First-principles data

Crystal  Space group  Method  Result  measured
MnPbRh₂  Fm-3m  r2SCAN  magnetic moment 1.26 μB per atom  net moment 1.03 μB/atom
LiS₂Y  R-3m  r2SCAN  volume 20.4 Å³ per atom  -
P₂Re  C2/m  r2SCAN  computed band gap 0.00 eV  -
AtCuKr  P4/nmm  DD-r²SCANH with spin-orbit coupling  computed band gap 2.75 eV  -